Simulation summary

DFT-HSE06 predicts that a neutral Ga-on-P antisite (site 2 of 5) in Ga8P5As3 [R3m] (48-atom cell) (remark: doubtful: the moment doesn't fit the electron count, so bands are partly filled on this k-mesh) has a calculated widest gap near the Fermi level of 0.952 eV, a calculated gap between filled and empty levels of 0.000 eV, a net spin moment of the cell of 1 μB and a largest spin moment on one atom of 0.155 μB. DFT-r2SCAN gives Sn substituting for Sb in RbKNaSb [F-43m] (1 in 8) a calculated widest gap near the Fermi level of 0.801 eV and a calculated gap between filled and empty levels of 0.000 eV. DFT-HSE06 predicts that a neutral vacancy on the magnesium sublattice (site 3 of 3) in magnesium nickel oxide (Mg$_5$Ni$_3$O$_8$) [R-3m] (32-atom supercell) (remark: doubtful) has a calculated widest gap near the Fermi level of 1.694 eV. HISS gives substitutional tellurium on the vanadium site in barium vanadium oxide (Ba$_3$V$_2$O$_8$) [R-3m] (with 12.5% tellurium) (remark: doubtful: the cells may differ in a second way, such as a distortion that only some of them made, so their differences needn't come from the stated change) a calculated widest gap near the Fermi level of 2.942 eV and a calculated gap between filled and empty levels of 2.564 eV. Experiment gives undoped Ba3V2O8 (R-3m) an optical gap of 3.57 eV (powder, diffuse reflectance edge). GW (G₀W₀@r2SCAN) predicts that a neutral vacancy on the arsenic sublattice (V(As)) in Cs2Sr2AsBi [P4mm] (24-atom host supercell) has a calculated widest gap near the Fermi level of 0.827 eV. DSH predicts that InSiTe3 [P-31m] has a calculated widest gap near the Fermi level of 1.166 eV and a calculated gap between filled and empty levels of 1.166 eV. DD-RSH-CAM predicts that substitutional rhodium on the zirconium site in m-O$_2$Zr (1/8 substitution) (remark: doubtful) has a calculated widest gap near the Fermi level of 3.518 eV. In experiments on undoped O2Zr (P21/c), the band gap is 5.5 eV. DFT-HSE06 gives substitutional tin on the germanium site (site 1 of 2) in GeSbScTe$_4$ [Cm] (with 12.5% tin) (remark: doubtful: the cells may differ in a second way, such as a distortion that only some of them made, so their differences needn't come from the stated change) a calculated widest gap near the Fermi level of 0.513 eV and a calculated gap between filled and empty levels of 0.513 eV. DFT-HSE06 gives substitutional cadmium on the aluminum site (site 3 of 3) in indium gallium aluminum arsenide (In$_2$Ga$_2$Al$_3$As$_7$) [Cm] (1/9 substitution) (remark: doubtful: the run may have ended in a false, metastable or unconverged electronic or spin state) a calculated widest gap near the Fermi level of 0.919 eV. B1WC predicts that a neutral S vacancy in AgAuS [P21/m] (36-atom cell) has a calculated widest gap near the Fermi level of 1.578 eV and a calculated gap between filled and empty levels of 1.578 eV. r2SCAN+rVV10 predicts that chalcopyrite MgSiP2 [I-42d] has a calculated widest gap near the Fermi level of 1.540 eV and a calculated gap between filled and empty levels of 1.540 eV. When MgSiP2 (I-42d) is measured, the band gap is 2.34 eV (chalcopyrite, UV-vis-NIR transmittance). TASK gives substitutional zirconium on the yttrium site (site 1 of 2) in yttrium scandium indium nitride (Y$_3$Sc$_2$InN$_6$) [C2/m] (1/9 substitution) a calculated widest gap near the Fermi level of 1.525 eV and a calculated gap between filled and empty levels of 0.000 eV.